Calculated properties

When the neutral As self-interstitial (Asᵢ) in monoclinic Ba₂ZnNAs (P2₁/m) (cell size N_atoms = 30) is calculated with HSE06, the computed largest gap near EF is 1.280 eV and the computed energy separation between the highest filled and lowest empty states is 0.000 eV. We ran MS2 on chalcopyrite CdGeP₂ (I4̄2d) and found that its computed largest gap near EF is 1.354 eV and its computed energy separation between the highest filled and lowest empty states is 1.354 eV. In experiments on it, the band gap is 1.72 eV (chalcopyrite, 300 K, direct, undoped). We ran optB86b-vdW on a neutral interstitial Cu atom (Cuᵢ) in monoclinic SrZn₂F₆ (C2/m) (cell size N_atoms = 36) and found that its computed largest gap near EF is 1.598 eV and its computed energy separation between the highest filled and lowest empty states is 0.000 eV. We ran HSE06+D3(BJ) on monoclinic SbTeI (C2/m) and found that its computed largest gap near EF is 1.205 eV and its computed energy separation between the highest filled and lowest empty states is 1.205 eV. Experimentally, SbTeI (phase not stated) has an optical gap of 1.28 eV (in the basal plane, E perpendicular to c). We ran LDA on monoclinic Cd₂ZnSSe₂ (Pm) and found that its computed largest gap near EF is 0.456 eV and its computed energy separation between the highest filled and lowest empty states is 0.456 eV. We ran r2SCAN on a neutral interstitial F atom (Fᵢ) in trigonal LaNiO₆At (P312) (cell size N_atoms = 27) and found that its computed largest gap near EF is 0.374 eV and its computed energy separation between the highest filled and lowest empty states is 0.272 eV. When Sn substituting for Li (site 1 of 3) in Li7TaO6 (R3) (1 in 14) is calculated with optB88-vdW, the computed largest gap near EF is 2.014 eV and the computed energy separation between the highest filled and lowest empty states is 0.462 eV. We ran HSE06 on a neutral S vacancy defect (v_S) in orthorhombic Zn₄S₂SeTe (Pmm2) (cell size N_atoms = 32) and found that its computed largest gap near EF is 2.008 eV and its computed energy separation between the highest filled and lowest empty states is 2.008 eV. When CaTi2O4-type MgAl₂O₄ is calculated with PBEsol, the computed largest gap near EF is 5.074 eV and the computed energy separation between the highest filled and lowest empty states is 5.074 eV. We ran TPSSh on the neutral Sn self-interstitial (Snᵢ) in monoclinic PbCdSn₂Se₄ (Pm) (cell size N_atoms = 32) (remark: doubtful: the cells may differ in a second way, such as a distortion that only some of them made, so their differences needn't come from the stated change) and found that its computed largest gap near EF is 0.402 eV and its computed energy separation between the highest filled and lowest empty states is 0.402 eV. We ran DD-RSH-CAM on Ga2Al5P7 (Imm2) and found that its computed largest gap near EF is 2.325 eV and its computed energy separation between the highest filled and lowest empty states is 2.325 eV. We ran DD-r2SCANH on A-type Y₂O₃ and found that its computed largest gap near EF is 6.813 eV and its computed energy separation between the highest filled and lowest empty states is 6.813 eV. Experiment gives Y2O3 (bixbyite, Ia-3) a band gap of 5.5 eV.